Task: estimate the PBE+D3 result for alpha-MoO3 (Pnma) (remark: D3 may have made this false).
Answer: lattice constant a 14.503 Å, lattice constant b 3.674 Å and lattice constant c 3.919 Å
As measured, it has a = 13.86, b = 3.697, c = 3.962 Å (diffraction, on the paper's own axes).

Q: What does PBE+D3 give for triclinic ZnBaP2O7 (P-1) (remark: of the electrons alone, at long wavelengths)?
A: The refractive index is 1.74 and the birefringence is 0.0533.

Task: estimate the r²SCANh result for wurtzite ZnS (P63mc).
Answer: formation energy -1.02 eV per atom
When ZnS (F-43m) is measured, the formation enthalpy is -206.1 kJ/mol.

Q: What does PBE0 give for monoclinic SnCs2P2Se6 (P21/c)?
A: The volume is 35.6 Å³ per atom.
Experiment gives it a volume of 32.97 Å³/atom (293 K, diffraction).

Q: What does BEEF-vdW give for kesterite-type ZnCu2GeS4?
A: The volume is 19.5 Å³ per atom.

Q: What does HSE06 give for spinel Sn3N4 (on the r2SCAN structure)?
A: The calculated least direct gap is 1.64 eV.
Measurements on it find a band gap of 1.55 eV (γ, spinel).

Task: estimate the r²SCANh result for orthorhombic KV2O13I3 (Ima2).
Answer: calculated band gap 2.63 eV

Q: What does GGA-PBEsol give for tetragonal CuBiOSe (P4/nmm)?
A: The lattice constant a is 3.897 Å and the lattice constant c is 8.904 Å.
In experiments on it, a = 3.929, c = 8.929 Å (powder XRD).

Task: estimate the BLYP result for orthorhombic manganese oxide Mn2O3 (Pbca).
Answer: spin moment of Mn 3.20 μB
As measured, it has an ordered moment of 3.5 μB (for Mn, 2 K, neutron powder diffraction).

Task: estimate the BLYP result for orthorhombic CePt intermetallic (Cmcm) (remark: in its own antiferromagnetic order).
Answer: magnetic moment 0.00 μB per atom

Task: estimate the BLYP result for α-SnSe (Pnma) (remark: it relaxed far from the starting structure).
Answer: formation energy -0.42 eV per atom
As measured, it has a formation enthalpy of -94.1 kJ/mol (298 K).

Task: estimate the r²SCAN result for cubic Nb3Au intermetallic (Pm-3n).
Answer: cohesive energy 5.78 eV per atom

Q: What does revTPSS give for rutile OsO2?
A: The formation energy is -0.80 eV per atom.
In the lab, it shows a formation enthalpy of -295.8 kJ/mol (298.15 K, solid-electrolyte emf with DSC heat capacity).

Q: What does BLYP give for CrB-type ScSi (Cmcm)?
A: The volume is 18.8 Å³ per atom.

Q: What does revPBE+D3 give for cubic Cr2Ca3Si3O12 (Ia-3d)?
A: The volume is 10.9 Å³ per atom.
As measured, it has a volume of 10.79 Å³/atom (diffraction).

Q: What does r²SCAN+rVV10, corrected for spin-orbit coupling give for monoclinic BiBa6B3S12 (P21/c)?
A: The formation energy is -1.66 eV per atom.